Computed values

We ran PET-OMAD-S (machine-learned potential) on Ga3AlSb4 [Amm2, no. 38] and found that its frequency of the lowest Γ-point optical mode (negative values denote imaginary frequencies) is 42.01 cm^-1.
We ran PBEsol0+SOC on Tl2LiAgThO4 [Cm, no. 8] and found that its Debye temperature from elastic wave velocities is 177.2 K.
When YbNi4Zn [F-43m, no. 216] is calculated with hybrid DFT (HSE06), the largest atomic spin magnetic moment is 0.525 μB.
We ran r2SCAN+rVV10 on AlB3N4 [Cm, no. 8] (uniaxially strained by +1.6% along [100], zero transverse strain) and found that its E(ε) − E(0) is 1.192 meV/atom and its uniaxial stress (tension positive) is 3.267 GPa.
We ran DFT (PBEsol) on Ni5Ag3 [Cmmm, no. 65] (at the lattice parameters of Pd5Ag3) and found that its magnetic moment is 0.35 μB/atom.
We ran r2SCAN+rVV10 on GeAl2O4 [Ama2, no. 40] and found that its calculated band gap is 4.61 eV.
We ran DFT (PBEsol) on In5Ga2P5As2 [R3m, no. 160] (biaxial ε_∥ = -0.75%, (0001) plane) and found that its average volume per atom is 24.4 Å³/atom.
We ran DFT (r2SCAN) on TaPd2 [Immm, no. 71] (biaxial ε_∥ = +3.6%, (001) plane) and found that its average volume per atom is 16.2 Å³/atom. In the lab, unstrained TaPd2 (Immm) shows a volume of 15.36 Å³/atom (diffraction).